DFT results

crystal, space group, case, experimental value, method, result
spinel zinc gallate, Fd3̄m, -, -, r2SCAN+rVV10, magnetic moment 0.0 μB per atom
wolframite-type NiMoO4, P2/c, -, "band gap 1.7 eV (polycrystal, 295 K, optical reflectance edge)", r2SCAN+U, theoretical minimum direct band gap 2.55 eV
FeSi (iron monosilicide), Pm3̄m, -, "bulk modulus 225 GPa (powder, experimental equation of state to 67 GPa)", DFT-r2SCAN, B_0 273 GPa
MoMnAs2, Pmn21, -, -, DFT-r2SCAN, theoretical bandgap energy 0.0 eV
Al₄Ag₄Sc₃, Immm, (114) surface plane, -, DFT-r2SCAN, work function φ 4.0 eV
PtNi₃Si₄, P2₁/m, -, -, DFT-r2SCAN, ΔE_f -0.5 eV atom⁻¹
ZnK₂Te₂, Ibam, -, -, G0W0@r2SCAN, offset of the lowest direct bandgap above the fundamental bandgap in one-shot GW before excitonic corrections 0.13 eV
GaFe₃Li₄O₈, R3̄m, -, -, r2SCAN+U, highest magnetic moment on any atom 4.00 μ_B; J_s 0.00 T; energetic preference for ferromagnetism over the lowest-lying alternative ordering -3 meV per magnetic atom